FeP3N6 (space group Fdd2)
functional: r2SCAN+rVV10
computed band gap: 1.0 eV

SrC2 (space group No. 205)
functional: HSE06
computed band gap: 4.5 eV

Zr2CuAgN2S2 (space group No. 6)
functional: HSE06
computed band gap: 2.2 eV

VPaBa2O6 (space group No. 225)
functional: HSE06
computed band gap: 2.6 eV

Ta9Mn2S6 (space group No. 189)
functional: r2SCAN+rVV10
computed band gap: 0.0 eV

Mo2VLiN4 (space group No. 58)
functional: r2SCAN
computed band gap: 0.2 eV

Ga3Pd4Mn5 (space group No. 123)
functional: r2SCAN
computed band gap: 0.0 eV

Bi6MnMg10Te2 (space group No. 156)
functional: HSE06
computed band gap: 0.0 eV

GaZn4Au4Ag (space group No. 83)
functional: HSE06
computed band gap: 0.0 eV

MgTeO3 (space group No. 61)
functional: HSE06
computed band gap: 4.9 eV

Ba5Sb4 (space group No. 64)
functional: G0W0 with spin-orbit coupling
computed band gap: 0.9 eV

Hf3BN5 (space group R-3c)
functional: r2SCAN
computed band gap: 2.4 eV

Ti2SiO6 (space group No. 62)
functional: r2SCAN
computed band gap: 3.2 eV

ScFeCaO4 (space group No. 14)
functional: r2SCAN+U
computed band gap: 2.4 eV

LaPO4 (space group No. 62), nonmagnetic calculation
functional: r2SCAN+rVV10
computed band gap: 5.5 eV
observed: LaPO4 (P21/c): optical gap 8.0 eV (host exciton creation energy near 10 K)

Ga3InTe8Cl12 (space group No. 155)
functional: HSE06
computed band gap: 2.0 eV

MoAgAsS (space group Pmn21)
functional: HSE06
computed band gap: 0.3 eV

Ni2GeO4 (space group Fd-3m)
functional: HSE06
computed band gap: 3.9 eV

Ru3MnTc3B3 (space group No. 186)
functional: PBEsol
computed band gap: 0.0 eV

Ta2PdSe6 (space group C2/m)
functional: rev-vdW-DF2
computed band gap: 0.0 eV
observed: band gap 0 eV (a metal, no gap)

Ga2Be4Ge3SiN10 (space group No. 5)
functional: r2SCANh
computed band gap: 4.5 eV

TaTiTbN4 (space group No. 62)
functional: r2SCAN
remark: 4f levels left out
computed band gap: 0.9 eV

ordered Sc0.5Ga0.5N (space group No. 10)
functional: r2SCAN
computed band gap: 1.6 eV

NiCu2SiS4 (space group No. 42)
functional: r2SCAN
computed band gap: 0.0 eV

GaTi3C (space group No. 63)
functional: r2SCAN
computed band gap: 0.0 eV

NiBiO2F (space group No. 9)
functional: HSE06
computed band gap: 3.4 eV

LaInGa2O6 (space group C2/c)
functional: r2SCAN+rVV10
computed band gap: 3.3 eV

LiMgCdAlTe4 (space group I-4)
functional: HSE06
computed band gap: 2.8 eV

C42H22O2N6S8 (space group P-1)
functional: HSE06+D3
computed band gap: 1.0 eV

AlGa2InO6 (space group No. 146)
functional: r2SCAN+rVV10
computed band gap: 3.5 eV

Th2SmLaO6 (space group No. 166)
functional: r2SCAN0
remark: 4f levels left out
computed band gap: 0.0 eV

TlCu2As (space group No. 122)
functional: HSE06
computed band gap: 0.0 eV